{"compound": "tetragonal ordered CdHf0.5Ti0.5O3", "space_group": "No. 87", "method": "vdW-DF-cx", "remark": "doubtful: it includes the strain energy of another functional's geometry", "formation energy [eV atom⁻¹]": -2.56}
{"compound": "trigonal Bi3Te2Se", "space_group": "No. 156", "system": "-0.5% (0001) biaxial strain", "method": "DFT (LDA)", "mean atomic volume [Å³ per atom]": 31.2}
{"compound": "MnIrCoNi5", "space_group": "Pmmm", "method": "DFT-PBEsol", "spin polarisation near the Fermi level [%]": -21.77, "largest on-site spin moment [μ_B]": 3.203}
{"compound": "trigonal HgZn2SeTe2", "space_group": "No. 156", "system": "-1.2% (0001) biaxial strain", "method": "PET-OMat-S (machine-learned potential)", "mean atomic volume [Å³ per atom]": 29.4}
{"compound": "tetragonal HfSnSi2O8", "space_group": "No. 119", "method": "DFT-PBEsol", "remark": "doubtful: it includes the strain energy of another functional's geometry", "formation energy [eV atom⁻¹]": -2.76}
{"compound": "CdHgS2", "space_group": "P3m1", "method": "MACE-MPA-0 (machine-learned potential)", "formation energy [eV atom⁻¹]": -0.39}
{"compound": "CdSc2S4", "space_group": "Ama2", "method": "DFT-PBE", "remark": "doubtful: it includes the strain energy of another functional's geometry", "energy relative to the ordered I-4 structure [meV per atom]": -37.09}
{"compound": "orthorhombic PtGe2Se3", "space_group": "No. 71", "method": "DFT-PBEsol", "formation energy [eV atom⁻¹]": -0.17}
{"compound": "SrAgAs", "space_group": "P63/mmc", "system": "+1.2% uniaxial strain along [1-100]", "method": "DFT (LDA)", "lattice constant a [Å]": 4.475, "c [Å]": 8.143, "ρ [g/cc]": 6.413, "average nearest-neighbor distance [Å]": 2.803, "minimum first-shell distance around As [Å]": 2.570, "longest As bond length in the first coordination shell [Å]": 2.580, "experimental value": "unstrained SrAgAs (P63/mmc): a = 4.528, c = 8.294 Å (powder XRD)"}
{"compound": "Pb6SeTe5", "space_group": "P2/m", "system": "+1.5% shear strain between [100] and [001]", "method": "DFT-PBEsol", "strain energy per atom [meV per atom]": 1.017, "tangential stress [GPa]": 0.684}
{"compound": "MnP-type platinum silicide", "system": "-1% (001) biaxial strain", "method": "PET-OMAD-S (machine-learned potential)", "mean atomic volume [Å³ per atom]": 14.7, "experimental value": "unstrained PtSi (Pnma): volume 14.79 Å³/atom (diffraction)"}
{"compound": "BaZrO2Se", "space_group": "P4/mmm", "system": "at 5 GPa", "method": "PET-MAD-S 1.6 (machine-learned potential)", "mean atomic volume [Å³ per atom]": 18.7}
{"compound": "tetragonal Ba2HfRuO6 (barium hafnium ruthenium oxide)", "space_group": "No. 123", "method": "DFT-PBEsol", "remark": "not the ground state; doubtful", "mean atomic volume [Å³ per atom]": 13.6}
{"compound": "layered hexagonal aluminum nitride", "space_group": "No. 194", "system": "initialized in the P63/mmc phase", "method": "DFT-PBEsol", "computed lowest direct bandgap [eV]": 3.340, "experimental value": "AlN (F-43m): smallest direct gap 5.93 eV (film, spectroscopic ellipsometry)"}
{"compound": "tetragonal PbSnTe2 (lead tin telluride)", "space_group": "No. 123", "system": "+1.5% strain applied along the [100] axis", "method": "vdW-DF", "mean atomic volume [Å³ per atom]": 37.3}
{"compound": "orthorhombic TiRe intermetallic", "space_group": "No. 65", "method": "PBE+SOC", "D(E) averaged from about 0.2 eV below to about 0.2 eV above EF [states/eV per atom]": 1.004, "mean carrier speed at the Fermi energy [10⁵ m/s]": 4.265}